Computed values

When Pb2FeTaO6 (P4/mmm) is calculated with PBE, the maximum site-projected spin moment is 3.518 μB. Experiment gives Pb2FeTaO6 (alloy, R3m) an ordered moment of 3.08 μB (for Fe, 10 K, neutron powder diffraction).

When ScAu2CrO4 (scandium gold chromium oxide) (P-3m1, trigonal) is calculated with WC, the maximum site-projected spin moment is 2.746 μB.

We ran HSEsol on a nanosheet of CoCl2 (cobalt chloride) (+2% uniaxial strain in its plane, at right angles to a shortest lattice vector, other dimensions held) and found that its maximum site-projected spin moment is 2.674 μB.

We ran r²SCAN on KCuNiF5 (Imma) and found that its maximum site-projected spin moment is 1.730 μB.

We ran PBE on ScBi2FeO6 (scandium bismuth iron oxide) (R3, rhombohedral) (remark: not the ground state) and found that its maximum site-projected spin moment is 4.137 μB.

When Li2VTe2 (lithium vanadium telluride) (P-4m2, tetragonal) is calculated with HSE03, the maximum site-projected spin moment is 2.678 μB.

We ran PBE+U on Li2MnN2O8 (P4bm, tetragonal) and found that its maximum site-projected spin moment is 2.750 μB.

When V6Fe4Al2B (vanadium iron aluminum boride) (Fd-3m, cubic) is calculated with PBE, the maximum site-projected spin moment is 0.000 μB.

We ran PBE on intermetallic La4CoZn (F-43m, cubic) and found that its maximum site-projected spin moment is 0.000 μB.

When NaKNiF4 (sodium potassium nickel fluoride) (I4mm, tetragonal) (+2.4% biaxial strain in the (001) plane) is calculated with HSE03, the maximum site-projected spin moment is 1.800 μB.

When Sr3ZrRuO7 (strontium zirconium ruthenium oxide) (I4mm, tetragonal) is calculated with HSE06, the maximum site-projected spin moment is 1.212 μB.

When K2MnGe2O6 (C2221, orthorhombic) is calculated with PBE+U, the maximum site-projected spin moment is 4.580 μB.

We ran LDA on NiO (nickel oxide) (R-3m, rhombohedral) and found that its maximum site-projected spin moment is 1.178 μB. In the lab, NiO (R-3m) shows an ordered moment of 2 μB (rhombohedral, for Ni, neutron diffraction).

When Cr2O3 (R-3c) (-2% biaxial strain in the (10-10) plane) is calculated with r2SCAN+rVV10, the maximum site-projected spin moment is 2.779 μB. Experimentally, unstrained Cr2O3 (corundum, R-3c) has an ordered moment of 2.76 μB (for Cr, extrapolated to 0 K).

We ran PBE+D3(BJ) on W2TiReS8 (tungsten titanium rhenium sulfide) (P3m1, trigonal) (+2% uniaxial strain along [11-20]) and found that its maximum site-projected spin moment is 0.317 μB, its strain energy is 2.798 meV per atom and its uniaxial stress (+ tensile, − compressive) is 2.818 GPa.

When Y3Fe2Si3 (yttrium iron silicide) (Cmcm, orthorhombic) is calculated with PBE, the maximum site-projected spin moment is 0.000 μB.

When Mn3CoF8 (P-4) is calculated with PBE+U, the maximum site-projected spin moment is 4.700 μB.

We ran PBE+U on Tl2CoCrF7 (thallium cobalt chromium fluoride) (Imma, orthorhombic) and found that its maximum site-projected spin moment is 2.920 μB.

We ran r²SCAN on MnV3F14 (manganese vanadium fluoride) (C2/m, monoclinic) and found that its maximum site-projected spin moment is 4.510 μB.

When RbVCl3 (P63/mmc) (+1.5% biaxial strain in the (0001) plane) is calculated with PBEsol, the maximum site-projected spin moment is 2.492 μB. Experiment gives unstrained RbVCl3 (P63/mmc) an ordered moment of 2.3 μB (for V, extrapolated to 0 K).

When intermetallic ZrCr6AlSn5 (P-6m2, hexagonal) is calculated with PBE, the maximum site-projected spin moment is 0.000 μB.

When intermetallic La6Mn4Pd13 (Im-3m, cubic) is calculated with PBE, the maximum site-projected spin moment is 3.950 μB.

When Li2CdMn3O8 (lithium cadmium manganese oxide) (R-3m, rhombohedral) is calculated with HSE03, the maximum site-projected spin moment is 2.705 μB.

We ran HSE03 on AgFeO2 (silver ferrite) (Cmcm, orthorhombic) and found that its maximum site-projected spin moment is 4.039 μB.

We ran PBE+U on SrV2Al2O7 (strontium vanadium aluminum oxide) (P1, triclinic) and found that its maximum site-projected spin moment is 1.880 μB.

When NaHMn2O5 (Cm) is calculated with HSEsol (remark: not the ground state), the maximum site-projected spin moment is 2.742 μB.

When intermetallic Gd12Co6Sn (Im-3, cubic) is calculated with PBE+U, the maximum site-projected spin moment is 7.000 μB.

When CaNi2O4 (calcium nickel oxide) (I41/a, tetragonal) (+1.2% biaxial strain in the (001) plane) is calculated with PBEsol, the maximum site-projected spin moment is 0.655 μB, the strain energy is 1.772 meV per atom and the avg. in-plane stress (+ = tension) is 2.322 GPa.

When BaSrV4O8 (P21) is calculated with PBE+U, the maximum site-projected spin moment is 1.920 μB.

We ran r²SCAN on a nanosheet of MnBr2 (manganese(II) bromide) (+0.5% biaxial strain in its plane) and found that its maximum site-projected spin moment is 4.528 μB, its strain energy is 0.306 meV per atom and its average in-plane stress (tensile positive) is 0.225 N/m.

When ErAs (erbium arsenide) (F-43m, cubic) is calculated with PBE, the maximum site-projected spin moment is 2.702 μB and the E − E_rocksalt is 451.1 meV per atom.

When NiBr2 (nickel bromide) (R-3m, rhombohedral) (+1.6% biaxial strain in the (0001) plane) is calculated with PBE+D3(BJ), the maximum site-projected spin moment is 1.372 μB, the strain energy is 3.524 meV per atom and the avg. in-plane stress (+ = tension) is 1.571 GPa. In experiments on unstrained NiBr2 (R-3m), the ordered moment is 2 μB (for Ni).